Simulation summary

Formula	Symmetry	Case	Theory	Remark	Magnetic moment [μB per atom]	measured
Co2FeAl	Fm-3m	uniaxially strained by +1.5% along [001]	DFT (PBE)	-	1.25	unstrained Co2FeAl (Fm-3m): saturation moment per atom = 1.317 μB
spinel CoNi2O4	Fd-3m	-	DFT-LDA	doubtful	0.14	-
FeAl (iron monoaluminide)	Pm-3m	biaxially strained by +2% in the (001) plane, cell otherwise fixed	DFT (PBEsol)	-	0.38	-
double perovskite Ba2CaIrO6	-	-	DFT (PBEsol)	not the ground state	0.21	-
MnCdTe2	R3m	with the lattice vectors of MnHgTe2	DFT-LDA	-	1.25	-
cubic manganese hexafluorozirconate	Fm-3m	-	DFT (PBE)	-	0.62	-
Rb2CuCoF6	C2/m	-	PBE+U	-	0.40	-
Mn2Ga2Ge	P-4c2	-	DFT (PBE)	-	0.77	-
FeB2N3	R32	ferromagnetic configuration	HSE06 hybrid DFT	-	0.17	-
CsCl-type VFe	-	with the lattice vectors of VRu	DFT (PBEsol)	doubtful	0.43	unstrained VFe (CuZn type, Pm-3m): saturation moment per atom = 0.49 μB (0 K, ordered state)
FePtNi	P3m1	(0001) in-plane biaxial strain of +3%	DFT-LDA	-	1.25	-
NaBaCrO3	Cmce	-	PBE+U	-	0.00	-
CrSb	P63/mmc	at 10 GPa	DFT (PBE)	-	1.26	-
Ca4Fe7Ni2O17	P1	-	r2SCAN meta-GGA	-	0.27	-
YNi4In8	I4/mmm	-	DFT (PBE)	-	0.00	-
MnFeBr4	-	2D sheet, with the lattice vectors of MnFeCl4	PBEsol+U	-	1.50	-